{"compound": "IrCuAl", "space_group": "C2/m", "system": "at 8 GPa", "method": "PBE", "near-Fermi-level density of states (DOS, window half-width ≈ 0.2 eV) [states/eV per atom]": 0.518}
{"compound": "CuAu-ordered InGaSb2", "space_group": "P-4m2", "system": "-1% biaxial strain in the (001) plane", "method": "PET-OMAD-S+D3(BJ) (machine-learned potential)", "strain energy per atom [meV atom⁻¹]": 1.278, "⟨σ_∥⟩ (tension positive) [GPa]": -0.673}
{"compound": "PbCdSeTe", "space_group": "R3m", "method": "SCAN", "remark": "doubtful: it includes the strain energy of another functional's geometry", "E_form [eV atom⁻¹]": -0.4}
{"compound": "Ga3AlO6", "space_group": "Cm", "system": "-3.6% uniaxial strain along [010]", "method": "PBEsol", "calculated E_gap [eV]": 2.5, "expt.": "Al0.5Ga1.5O3 (alloy, monoclinic beta, C2/m): band gap = 5.15 eV (film, XPS energy loss onset)"}
{"compound": "Ti2AgIn", "space_group": "P4mm", "system": "uniaxial strain ∥ [100]: +2%, transverse dimensions constant", "method": "LDA", "lowest zone-center optical phonon frequency (negative if imaginary) [1/cm]": 116.0}
{"compound": "In2BSb3", "space_group": "P-3m1", "system": "+2% biaxial strain in the (11-20) plane", "method": "r2SCAN", "near-Fermi-level density of states (DOS, window half-width ≈ 0.2 eV) [states/eV per atom]": 0.423, "⟨σ_∥⟩ (tension positive) [GPa]": 1.393}
{"compound": "Sn", "space_group": "R-3m", "method": "PBEsol", "mean atomic volume [A^3/atom]": 28, "expt.": "Sn (I41/amd): volume = 27.06 Å³/atom (298 K, diffraction)"}
{"compound": "cinnabar (HgS)", "method": "PET-OMat-S (machine-learned potential)", "remark": "doubtful: it includes the strain energy of another functional's geometry", "E_form [eV atom⁻¹]": -0.1, "expt.": "formation enthalpy = -58.2 kJ/mol, or -0.302 eV/atom (α (cinnabar), 298 K)"}